Simulation summary

In the lab, MnNi2Sb (Fm-3m) shows a saturation moment per atom of 0.8175 μB (low-temperature magnetization).
Q: What does PBEsol give for MnNi2Sb (space group P63/mmc)?
A: The net magnetization is 1.03 μ_B/atom.

Task: estimate the PBE result for Zr6CN3 (space group R3).
Answer: V/N 14.8 A^3/atom

Q: What does PET-OMat-S+D3(BJ) (machine-learned potential) give for In$_{2}$N$_{7}$Sc$_{3}$Y$_{2}$ (space group R3m) (+1% biaxial strain in (0001), no Poisson relaxation)?
A: The strain energy is 3.497 meV per atom and the average in-plane stress (tensile positive) is 4.386 GPa.

Task: estimate the PBEsol result for Ni4GeSi3 (space group R3) (+1% biaxial strain in the (0001) plane, other dimensions held).
Answer: average distance from each atom to its closest neighbor 2.372 Å, shortest Ni nearest-neighbour distance 2.357 Å and longest Ni bond length in the first coordination shell 2.862 Å

Q: What does r²SCAN+D3(BJ) give for ordered InSe$_{0.25}$S$_{0.75}$ (space group P1) (biaxially strained by -1.5% in the (001) plane)?
A: The directionally averaged hole effective mass (harmonic mean) is 0.360 m_0, the strain energy is 2.277 meV per atom and the average in-plane stress (tensile positive) is -0.944 GPa.

Task: estimate the GFN1-xTB (tight binding) result for ordered Ge$_{0.75}$Si$_{0.25}$ (space group P6$_{3}$mc).
Answer: V/N 23.7 A^3/atom

Task: estimate the MACE-MPA-0 (machine-learned potential) result for B$_{8}$CrMn (space group C2/m) (biaxially strained by +1% in the (001) plane).
Answer: V/N 7.6 A^3/atom

Q: What does PET-MAD-S 1.6 (machine-learned potential) give for C$_{3}$Ge$_{2}$Si$_{4}$Sn (space group P3m1)?
A: The V/N is 15.3 A^3/atom.

Task: estimate the SevenNet-0 (machine-learned potential) result for ordered Zr$_{2}$Ga$_{0.5}$Al$_{0.5}$C (space group P$\bar{6}$m2).
Answer: G$_{VRH}$ 43.50 GPa, isotropic Young's modulus in the Voigt–Reuss–Hill (VRH) scheme 116.4 GPa, single-crystal elastic constant C11 168.9 GPa, single-crystal elastic constant C12 79.92 GPa, single-crystal elastic constant C13 99.85 GPa and single-crystal elastic constant C33 185.2 GPa

Q: What does PBE give for ordered In$_{0.5}$Ga$_{0.5}$N (space group P3m1) (biaxially strained by +1.5% in the (10$\bar{1}$0) plane) (remark: without LO-TO splitting)?
A: The maximum zone-center phonon frequency (no LO-TO splitting) is 599 cm^-1.

In experiments on InP (F-43m), the static permittivity is 12.5 (cubic, 298 K).
Task: estimate the PBEsol result for zinc-blende indium(III) phosphide (space group F$\bar{4}$3m) (remark: doubtful).
Answer: static relative permittivity 15.2

Task: estimate the PBE result for HfTaNbTiO8 (space group Cmm2).
Answer: net magnetization 0.16 μ_B/atom